Simulation summary

HISS run on TaAl2N3O [#71] finished: lowest q = 0 optical phonon frequency ν_opt (minus sign if imaginary) = -517.5 cm⁻¹
HSE run on V3Pd2Pt [P4/mmm] finished: stiffness matrix element C44 = 131.9 GPa, Poisson's ratio (Voigt–Reuss–Hill average) = 0.291, longitudinal sound speed in the polycrystalline material = 5.892 km s⁻¹, shear sound speed (polycrystalline) = 3.198 km s⁻¹, θD from the mean sound velocity = 443.3 K
LDA run on PbCs2F2Br4 [#12] (remark: doubtful: it includes the strain energy of another functional's geometry) finished: E_f = -1.76 eV/atom
GGA-PBEsol run on niobium selenide (Nb2Se) [#12] finished: E_f = -0.58 eV/atom
LDA run on C7H3F2N [P21/m], at 2 GPa finished: average electron effective mass = 1.99 mₑ
MACE-MPA-0 (machine-learned potential) run on barium titanium niobium oxide (Ba2TiNbO6) [#123], +2.25% shear strain between [100] and [001] finished: strain energy = 1.856 meV/atom, shear stress σs = 1.919 GPa
HSE run on ordered Sr0.5Ca0.5O [#164] finished: computed Eg = 4.57 eV
HSE run on uranium palladium germanide (UPdGe) [#189] finished: average DOS within approximately ±0.2 eV of the Fermi level = 0.515 states/eV per atom, near-EF spin polarization = 37.74 %, largest on-site spin moment = 2.341 μB
LDA+SOC run on chromium germanide (Cr3Ge) [#225] finished: computed Eg = 0.00 eV; vs measured: Cr3Ge (A15, Pm-3n): band gap = 0 eV (a metal, no gap)
RS-DDH run on Mg2ZrPbO6 [R3], +2% biaxial strain in the (0001) plane finished: computed smallest valence-to-conduction band gap at the same k-point = 4.279 eV
LDA run on Mg3In2P4 [C2/c], at 6 GPa finished: computed smallest valence-to-conduction band gap at the same k-point = 1.051 eV
sX-LDA run on Y2AsP [P4/mmm] finished: average DOS within approximately ±0.2 eV of the Fermi level = 0.067 states/eV per atom
PET-MAD-S 1.6 (machine-learned potential) run on magnesium tin cadmium selenide (Mg2SnCdSe4) [#12], -0.75% biaxial strain in the (010) plane finished: mean atomic volume = 22.6 Å³ per atom
GGA-PBEsol run on Sr2Pb2Mg2P2BiSb [Cm] (remark: doubtful) finished: average electron effective mass = 0.39 mₑ
r²SCAN run on Ca2Ni3PdGe2P2 [C2] finished: calculated density = 5.966 g/cm3, mean nearest-neighbour distance = 2.437 Å, lattice constant a = 5.719 Å, cell length b = 9.707 Å, cell length c = 5.714 Å, conventional unit cell angle β = 90.45 deg
HSE run on Sn2Te3 [P1], +0.5% biaxial strain in the (001) plane finished: computed Eg = 0.65 eV
GGA-PBEsol run on Ni2UP2O10 [#2] finished: VRH shear modulus G = 40.85 GPa, modulus of elasticity (Hill average) = 107.9 GPa, largest on-site spin moment = 1.544 μB, Poisson's ratio (Voigt–Reuss–Hill average) = 0.321, longitudinal sound speed in the polycrystalline material = 5.439 km s⁻¹, shear sound speed (polycrystalline) = 2.792 km s⁻¹
mTASK run on SrCaY4O8 [Amm2], +2.4% biaxial strain in the (001) plane finished: computed smallest valence-to-conduction band gap at the same k-point = 5.309 eV
MACE-MPA-0+D3(BJ) (machine-learned potential) run on strontium hafnium titanium oxide (Sr3HfTiO7) [#107] finished: mean atomic volume = 13.9 Å³ per atom
optPBE-vdW run on cadmium tin oxide (Cd2SnO3) [#164] finished: average DOS within approximately ±0.2 eV of the Fermi level = 0.143 states/eV per atom
PET-OMat-S+D3(BJ) (machine-learned potential) run on ordered GaTe0.5Se0.5 [#186], -0.8% biaxial strain in the (0001) plane finished: strain energy = 1.042 meV/atom, avg. in-plane stress (+ = tension) = -0.780 GPa
r²SCAN run on GaIn5As2Sb4 [#6], +0.5% uniaxial strain along [010] finished: computed Eg = 0.00 eV
HSEsol run on MgIn2S4 (magnesium indium sulfide) [#166] finished: average electron effective mass = 0.21 mₑ
HSE run on Mg3Cu4In intermetallic [#139] finished: mean atomic volume = 15.9 Å³ per atom
GGA-PBEsol run on RbMgAgTe2 [I-4m2] finished: mean atomic volume = 30.7 Å³ per atom
r²SCAN run on KCN (potassium cyanide) [#160], at 20 GPa (remark: doubtful) finished: mh* (harmonic average over directions) = 2.710 mₑ
r2SCAN+D3(BJ) run on GaAgSTe [#160] finished: mean atomic volume = 23.3 Å³ per atom
GGA-PBEsol run on tetragonal indium monotelluride, +2.4% uniaxial strain along [001] finished: mean atomic volume = 30.6 Å³ per atom; vs measured: unstrained InTe (Fm-3m): volume = 29.22 Å³/atom (diffraction)
TM run on ScPtCo2 intermetallic [#123], spins parallel finished: magnetic moment per atom = 0.70 Bohr magnetons per atom
non-SCC DFTB (tight binding) run on moganite (silica), +1.6% biaxial strain in the (010) plane finished: mean atomic volume = 13.1 Å³ per atom; vs measured: unstrained SiO2 (C2/c): volume = 12.67 Å³/atom (298 K, diffraction)
HSE run on MgCu2SiS4 [Pmn21], +1.5% biaxial strain in the (100) plane, other dimensions held finished: computed smallest valence-to-conduction band gap at the same k-point = 2.964 eV, strain energy = 4.067 meV/atom, avg. in-plane stress (+ = tension) = 2.376 GPa; vs measured: unstrained MgCu2SiS4 (orthorhombic, Pmn21): band gap = 3.2 eV
r²SCAN run on Fe3Pd3Mn2 intermetallic [#47], +1.6% biaxial strain in the (001) plane (remark: not the ground state) finished: lattice constant a = 3.565 Å, cell length b = 4.003 Å, cell length c = 8.006 Å, calculated density = 8.672 g/cm3, mean nearest-neighbour distance = 2.668 Å, shortest Fe–neighbor distance in the first coordination shell = 2.661 Å